Calculated properties

Formula, Symmetry, Theory, V/N [A^3/atom], measured
triclinic MnC₄H₂N₈·6H₂O, "P1̄, no. 2", r2SCAN+rVV10, 9.3, "volume 9.39 Å³/atom (293 K, diffraction)"
orthorhombic Pd₂AuIn₂ intermetallic, "Cmc2₁, no. 36", r2SCAN meta-GGA, 18.1, -
rhombohedral CdAlSbSe, "R3m, no. 160", r2SCAN meta-GGA, 29.0, -
tetragonal ZrTi₂H₄ (zirconium titanium hydride), "I4₁/a, no. 88", r2SCAN meta-GGA, 9.2, -
CaCu5-type YCu₅, -, r2SCAN meta-GGA, 14.5, volume 14.76 Å³/atom (diffraction)
rhombohedral MgAl₂Se₂S₂, "R3̄m, no. 166", r2SCAN meta-GGA, 23.1, -
Ba2CuS3, Cmc21, r2SCAN meta-GGA, 26.5, -
monoclinic BaPt₂P₃ (barium platinum phosphide), "P2₁/c, no. 14", r2SCAN meta-GGA, 22.6, -
orthorhombic YVO₃ (yttrium vanadium oxide), "Pnma, no. 62", r2SCAN meta-GGA, 11.2, volume 11.14 Å³/atom (diffraction)
wurtzite ZnTe, P63mc, r2SCAN+rVV10, 28.2, volume 27.59 Å³/atom (diffraction)
K2SiTe4, P21/c, HSEsol, 36.1, -
Na2TeO4, Pbcn, r2SCAN meta-GGA, 13.0, volume 13.22 Å³/atom (diffraction)